Calculated properties

[rev-vdW-DF2] NbMo3S4Se4 [Pm], Sb substituting for Se (site 1 of 4), 25% Sb: density of electronic states g(E) within roughly 0.4 eV on either side of the Fermi level = 0.274 states/eV per atom
[HSE06@PBE] GeP [C2/m], sheet, 2 layers: calculated min. direct gap = 1.553 eV; vs experiment: bulk GeP (C2/m): band gap = 0.9 eV
[PBE] BaSrF4 [R-3m], neutral V_F (4-fold site), 24-atom cell: mean radial shift ⟨Δr⟩ of the defect's first neighbours (negative if inward) = 0.011 Å, maximum displacement of a host atom from its unrelaxed position = 0.034 Å
[MACE-MPA-0+D3(BJ) (machine-learned potential)] SnPt2S2Te3Se, isolated sheet: mixing enthalpy ΔH_mix with respect to SnPt2S2Se4 and SnPt2S2Te4 in the same 2D structure = -3.902 meV per atom
[PBEsol] BeCo2Si [Fm-3m]: density of electronic states g(E) within roughly 0.2 eV on either side of the Fermi level = 0.391 states/eV per atom, Fermi-surface average of v_F = 3.316 10⁵ m/s
[RPBE] Zn4Se3Te [P3m1], Cl_Se (site 1 of 3), 16.7% Cl: calculated highest occupied to lowest unoccupied eigenvalue gap = 0.000 eV
[PBEsol] ullmannite (NiSbS), Cl_S, 1 in 8: density of electronic states g(E) within roughly 0.4 eV on either side of the Fermi level = 0.419 states/eV per atom
[PBE] NaLaOSe [R3m], Cl_Se, 1 in 13: unit cell dimension a = 4.000 Å, cell length c = 19.83 Å, mean distance between the dopant and its 6 nearest neighbours = 2.951 Å, relative change in mean atomic volume = 1.208 %
[PET-OMat-S (machine-learned potential)] AlB2P3 [P3m1], Si_Al, 1 in 4: substitution energy = 0.37 eV
[PBEsol] In3PAs2 [I-4m2] (remark: without LO-TO splitting): highest phonon wavenumber at q = 0 (without LO–TO splitting) = 296 cm⁻¹
[PBE0@PBE] InAlO3 [P63/mmc], (10-10) surface, 8.5 Å film: electron affinity χ = 3.64 eV
[PBE+D3(BJ)] Hf4S3Se5 [Cm], sheet, 2 layers: direction-averaged hole mass m_h (harmonic mean) = 0.193 m_e